The Ti(Sc) defect in La₃ScZn₄ (space group P4/mmm) (1 of 4 replaced) was studied in TM, where its density of electronic states g(E) within roughly 0.4 eV on either side of the Fermi level equals 0.993 states/eV per atom.
Within DD-PBE0, the Co(Ta) defect in wolframite InTaO₄ (space group P2/c) (1 of 4 replaced) is found to have a calculated widest DOS gap near the Fermi level E_F of 2.547 eV, a calculated energy of the lowest unoccupied state relative to the highest occupied state of 2.547 eV, a total magnetization of the cell of 2 μB and a largest single-site spin moment (m_max) of 0.638 μB.
Within DFT (PBEsol), the Cr(Zr) defect in zircon-type ZrSiO₄ (1 of 6 replaced) (remark: doubtful) is found to have a calculated widest DOS gap near the Fermi level E_F of 1.018 eV. When undoped ZrSiO4 (I41/amd) is measured, the band gap is 7.1 eV (estimate from synchrotron-excited luminescence spectra).
The (001) surface of CaIrGaAl (space group C2/m) (7.1 Å film) was studied in HSE06 hybrid DFT, where its density of electronic states g(E) within roughly 0.2 eV on either side of the Fermi level equals 0.352 states/eV per atom.
The (110) surface of MgLa2O4 (space group Cmce) (12.5 Å film) was studied in v2-sregTM, where its ionization energy equals 4.8 eV.
Within r²SCAN+SOC, the (110) face of Ba₃LaS₄ (space group P2/c) (11.1 Å thick layer) (remark: doubtful: it includes the strain energy of another functional's geometry) is found to have a surface energy γ of 0.6 J/m^2.
Hf2IrRhCo2Ga2 (space group P-4m2) was studied in DFT (PBEsol), where its net magnetic moment μ equals 0.2 μ_B/atom.
Within DD-r²SCANH+SOC, 2H-WTe2 (space group P63/mmc) is found to have a calculated energy gap of 1.0 eV. Experiment gives WTe2 (1T', 6-layer polytype) a band gap of 0.06 eV (quantum spin Hall monolayer on bilayer graphene/6H-SiC, ARPES).